First-principles data

Experiment gives Mn3Ga (tetragonal DO22, I4/mmm) a band gap of 0 eV (a metal, no gap). We ran DFT (PBEsol) on cubic Mn3Ga [Fm-3m, No. 225] (alternating spin-up and spin-down (110) planes) and found that its calculated band gap is 0.00 eV.

In experiments on unstrained MoO3 (orthorhombic alpha-MoO3, Pnma), the band gap is 3.2 eV. When orthorhombic MoO3 [Pna21, No. 33] (shear strain of +0.75% between the [001] and [010] directions) is calculated with DFT (r2SCAN), the calculated band gap is 1.87 eV.

We ran DFT (PBE) on TiSiO4 [P-3m1] and found that its calculated band gap is 3.28 eV.

When trigonal Ga6PAs5 [P3m1, No. 156] (biaxial ε∥ = +1.2%, (10-10) plane) is calculated with PBE0@PBE, the calculated band gap is 1.79 eV.

When a sheet of HfPtSSe3 (+1% biaxial strain in its plane) is calculated with DFT (PBE), the calculated band gap is 0.68 eV.

In experiments on C (diamond, Fd-3m) at ambient pressure, the band gap is 5.47 eV (300 K). When cubic C [Fd-3m, No. 227] (P = 2 GPa) is calculated with DFT (PBE), the calculated band gap is 4.13 eV.

When MgCd2S3 [P63mc] (+2% biaxial strain in the (10-10) plane, other dimensions held) is calculated with HSE06@PBE, the calculated band gap is 2.32 eV.

When hexagonal ordered In0.5Ga0.5S [P-6m2, No. 187] is calculated with optB86b-vdW, the calculated band gap is 1.00 eV.

We ran optB86b-vdW on a 2D sheet of VSnSe4 and found that its calculated band gap is 0.00 eV.

As measured, TiSi (Pnma) has a band gap of 0 eV (metallic, no gap). When FeB-type TiSi [Pnma] is calculated with LDA (VWN), the calculated band gap is 0.00 eV.

We ran PBE0@PBE on orthorhombic MgAl2O4 [Imma, No. 74] and found that its calculated band gap is 7.05 eV.

We ran AM05 on tetragonal ordered ZnSe0.4Te0.6 [I-4m2, No. 119] and found that its calculated band gap is 0.85 eV.

When trigonal Cd5ZnS5Se [P31m, No. 157] is calculated with PBE0, the calculated band gap is 2.87 eV.

When monoclinic Pd7Ga3 [C2/m, No. 12] (biaxial ε∥ = -2%, (001) plane) is calculated with r2SCAN+D3(BJ)-ATM, the calculated band gap is 0.00 eV.

We ran PW91 on rhombohedral ordered Cd0.4Zn0.6S [R3m, No. 160] and found that its calculated band gap is 1.44 eV.

As measured, ZnS (zincblende, F-43m) has a band gap of 3.7 eV (300 K). We ran HSE06@PBE on ZnS [P63/mmc] and found that its calculated band gap is 1.36 eV.